Calculated properties

| Crystal | Symmetry | Case | experiment | Functional | Atomic volume [A^3/atom] |
|---|---|---|---|---|---|
| NaCl-type HfC | - | - | - | DFT (PBEsol) | 12 |
| Li2PbMgP2O8 | P-3, #147 | uniaxially strained by +0.8% along [11-20] | - | CHGNet 0.3.0 (machine-learned potential) | 11 |
| CSi2O6 | C2, #5 | - | - | DFT-LDA | 10 |
| NbNi9Al2 | P4/mmm, #123 | uniaxially strained by +0.75% along [100] | - | PET-MAD-S 1.6 (machine-learned potential) | 11 |
| Ta6FeNi | Pm-3, #200 | - | - | DFT (PBE) | 16 |
| Ni7Si4 | P-6m2, #187 | biaxial ε_∥ = -0.5%, (0001) plane | - | DFT-LDA | 11 |
| Ga2PAs | P3m1, #156 | ordered, space group P3m1, 33% unlike pairs | - | r2SCAN meta-GGA | 21 |
| 3R-MoTe2 | R3m | at 1 GPa | MoTe2 (P63/mmc) at ambient pressure: volume 24.96 Å³/atom (diffraction) | rev-vdW-DF2 | 25 |